DFT results

Measurements on unstrained NbAl3 (tI8 (Al3Ti type), I4/mmm) find a band gap of 0 eV (a metal, no gap). Calculations on D022 niobium trialuminide [I4/mmm] ([001] axis strained uniaxially by +2.4%) with PW91 yield a calculated energy gap of 0.00 eV.

Calculations on rhombohedral K2RuCl3Br3 [R3m] (under biaxial strain of +3% in the (0001) plane, other dimensions fixed) with revPBE yield a calculated energy gap of 0.00 eV.

With LAK, we obtain for RbSn2AsBr2 [P-6m2] (remark: doubtful: so small a gap may close between the k-points) a calculated energy gap of 0.06 eV.

With vdW-DF-cx, we obtain for orthorhombic Sr2ZrHfO6 [Pmm2] a calculated energy gap of 3.47 eV.

Calculations on a 2D slab of ZrNCl (zirconium nitride chloride) (+0.75% in-plane uniaxial strain perpendicular to the shortest lattice vector) with PBE0@PBE yield a calculated energy gap of 3.82 eV.

Calculations on trigonal Ba2HfZrS6 [P-3m1] (at the lattice parameters of Ba2HfZrSe6) with DFT (PBEsol) (remark: doubtful: the gap is so narrow that the bands may be crossed or inverted) yield a calculated energy gap of 0.05 eV.

Measurements on Si3N4 (amorphous) find a band gap of 5.0 eV (298 K). With PBE+D3, we obtain for β-silicon nitride (initial structure: P63) a calculated energy gap of 4.31 eV.

Calculations on orthorhombic CSi2O6 [C222] with B3LYP yield a calculated energy gap of 8.05 eV.

With revPBE, we obtain for trigonal LuTiSO6 [P312] a calculated energy gap of 0.00 eV.

Calculations on triclinic K2Li8TaNbO10 [P1] (+1.6% (010) biaxial strain) with HSE06 hybrid DFT yield a calculated energy gap of 5.70 eV.

With RPBE, we obtain for CdMg3S2Se2 [P3m1] (at 8 GPa) a calculated energy gap of 2.15 eV.

Measurements on GaTe0.5Se0.5 (alloy, monoclinic, C2/m) find a band gap of 1.8 eV (nanostructure, photoluminescence). Calculations on Ga2TeSe [P3m1] with r²SCAN+D3(BJ) yield a calculated energy gap of 0.72 eV.